Computed values

Crystal	Method	Theoretical least direct gap [eV]	experiment
spinel mercury thiochromite	r²SCAN0	2.11	optical gap 1.4 eV (optical absorption edge)
sinoite (disilicon dinitride oxide)	vdW-DF-cx	5.09	-